Computed values

an optimally tuned hybrid run on (H3O)2NaAl3F12 in R-3m finished: theoretical band-gap energy = 13.64 eV
r2SCAN run on PbSnF₈ in C2/m, No. 12 finished: theoretical band-gap energy = 3.14 eV
HSE06 run on beta-InSe in P6₃/mmc, No. 194 finished: theoretical band-gap energy = 1.27 eV [experiment: band gap 1.34 eV (12 K, photoluminescence)]
r2SCAN run on La₃NiGe₅ in R32, No. 155 finished: theoretical band-gap energy = 0.00 eV
rev-vdW-DF2 run on LuOBr in Pmmn, No. 59 finished: theoretical band-gap energy = 4.24 eV
HSE06 run on LiBaBr2Cl in Cmcm finished: theoretical band-gap energy = 5.36 eV
HSE06 run on AgCa₂SbSe₄ in Cmmm, No. 65 finished: theoretical band-gap energy = 0.49 eV
PBEsol run on KAgSe in P4/nmm finished: theoretical band-gap energy = 0.39 eV
HSE06 run on NeLaOBr in P4/nmm finished: theoretical band-gap energy = 5.65 eV
r2SCAN+D4 run on C₂N₂S₂ in C2/c, No. 15 finished: theoretical band-gap energy = 2.44 eV
r2SCAN run on Be₂GeO₄ in R3̄, No. 148 finished: theoretical band-gap energy = 4.96 eV
HSE06 run on BaAg₄TeSe₂ in R3̄m, No. 166 finished: theoretical band-gap energy = 0.43 eV